Simulation summary

According to rev-vdW-DF2, Hf2TaS2Se4 [P3m1] (+1.6% uniaxial strain parallel to [0001]) has a volume per atom of 23.1 Å³ per atom.
According to PBEsol, ordered InAs0.5Sb0.5 [P4/nmm] (input structure: Pmmn, No. 59) has an energy per atom referenced to the P4/nmm structure of 0.00 meV per atom.
According to PET-OMat-S (machine-learned potential), TaAlCo3Cu [R3m] has a volume per atom of 12.5 Å³ per atom.
According to DD-PBE0, CsRbLi2Br4 [Imm2] (+1.2% [100]/[010] shear strain) has a theoretical energy band gap of 6.94 eV.
At the SG4 level, Cu2Al2SeTe3 [C2] shows an electron effective mass of 0.12 mₑ.
According to SevenNet-0 (machine-learned potential), AgAsSe [P2_1/m] (remark: doubtful: it relaxed to a cell whose proportions differ from the given one's by over 8%) has a frequency of the lowest Γ-point optical mode (negative values denote imaginary frequencies) of 34.36 cm-1.
At the r²SCAN level, Pb3Ti2SnO9 [Cm] shows an E_f of -2.25 eV per atom.
At the OFR2 level, V2WFe [Fm-3m] (remark: doubtful) shows an average v_F of 2.611 10⁵ m/s.
At the PET-MAD-S 1.6 (machine-learned potential) level, Li2AgAuP4 [P1] shows a volume per atom of 18.1 Å³ per atom.
At the HSE06 level, Cu3TaS3Te [R3m] (+2% strain along [1-100], no Poisson relaxation) shows an electron effective mass of 1.08 mₑ.
According to r²SCAN, B5PAs3Sb [R3m] ((0001) plane strained biaxially by -0.5%) has a harmonic average of the effective mass of holes over crystal directions of 0.281 mₑ, an energy difference ΔE with respect to the unstrained lattice of 0.842 meV per atom and an average in-plane stress (tensile positive) of -1.827 GPa.
According to r²SCAN, Pd10InHgSe2 [I4/mmm] (+2% biaxial strain in the (001) plane, other dimensions held) has a mean nearest-neighbour distance of 2.665 Å, a minimum first-shell distance around Pd of 2.582 Å and a longest Pd bond length in the first coordination shell of 3.096 Å.
At the r²SCAN+D3(BJ) level, C14N2H6SeS [P1] (pressure: 3 GPa) shows a frequency of the lowest Γ-point optical mode (negative values denote imaginary frequencies) of 62.25 cm-1.
According to PBEsol, Zr3PdNi3P4 [Pm] (constrained to the Zr3PdNi3As4 lattice) has an electronic density of states near the Fermi level (within about 0.4 eV) of 0.396 states/eV per atom.
According to N12, Cu2CdTiTe4 [I-42m] has a volume per atom of 28.5 Å³ per atom.
At the SCAN level, NaLi2AcP2 [P-3m1] shows a volume per atom of 20.1 Å³ per atom.
According to r²SCAN+D3(BJ)-ATM, C12H8AgN5O3 [C2] (pressure: 1 GPa) has a theoretical energy band gap of 1.84 eV.
At the WC level, Ag2ZnGeSe3Te [Ama2] (remark: doubtful: it includes the strain energy of another functional's geometry) shows an E − E(Cm ordering) of 34.60 meV per atom.
At the HSE06+D3 level, Li2TeCl6 [P-31m] (+3% uniaxial strain parallel to [1-100]) shows a theoretical smallest valence-to-conduction band gap at the same k-point of 3.523 eV, an energy difference ΔE with respect to the unstrained lattice of 2.159 meV per atom and an axial stress under uniaxial loading (tensile positive) of 1.005 GPa.
At the PBEsol level, Mg2In4AlZnSn4 [I222] (ε_biax = -1.5% in the (010) plane, all other strains zero) (remark: doubtful) shows an electronic density of states near the Fermi level (within about 0.4 eV) of 0.363 states/eV per atom and an energy difference ΔE with respect to the unstrained lattice of 3.831 meV per atom.
At the MS-B86bl level, Au2SbSe [R-3m] (remark: doubtful: it includes the strain energy of another functional's geometry) shows an E_f of -0.01 eV per atom.
According to rVV10, CH3F2NOS [P-1] (pressure: 0.5 GPa) (remark: without LO-TO splitting) has a highest-frequency Γ mode without LO–TO splitting of 3073 cm-1.
At the SevenNet-l3i5 (machine-learned potential) level, Cr2Ir3 [I4/mmm] shows an E_f of -0.21 eV per atom.
At the HSE06 level, Mg3WN4 [I-42m] shows a theoretical smallest valence-to-conduction band gap at the same k-point of 4.388 eV.
According to HSE06, Zr3TiAs4 [P3m1] (at 7.5 GPa) has a volume per atom of 18.4 Å³ per atom.
According to SCAN, CuBSeS [P-4] (remark: doubtful: it includes the strain energy of another functional's geometry) has an E_f of -0.31 eV per atom.
At the OFR2 level, Co5Ir [P4/mmm] (ε_biax = -1.5% in the (001) plane, all other strains zero) shows an electronic density of states near the Fermi level (within about 0.2 eV) of 1.194 states/eV per atom, a spin polarization near the Fermi level of -43.48 % and a maximum local spin moment of 1.713 μB.
At the vdW-DF-C09 level, PdSn4 [Ccce] (+1% uniaxial strain parallel to [100]) shows a volume per atom of 24.4 Å³ per atom. In the lab, unstrained PdSn4 (Ccce) shows a volume of 23.55 Å³/atom (diffraction).
According to PET-OMat-S (machine-learned potential), Ce2FeGe4 [Amm2] has an E_f of -0.59 eV per atom.
At the vdW-DF-cx level, B19 MoRh (+1.2% uniaxial strain parallel to [100]) shows an electronic density of states near the Fermi level (within about 0.2 eV) of 0.791 states/eV per atom and an average v_F of 5.115 10⁵ m/s.
At the PBEsol level, Fe8InGaAl6 [Fmmm] (ferromagnetic order) shows a lattice constant a of 5.780 Å, a lattice parameter b of 8.187 Å, a length of lattice vector c of 16.34 Å, a crystal density of 6.812 g/cm3 and a mean nearest-neighbour distance of 2.473 Å.
At the AM05 level, HfSi3O8 [C2/m] shows an electron effective mass of 0.86 mₑ.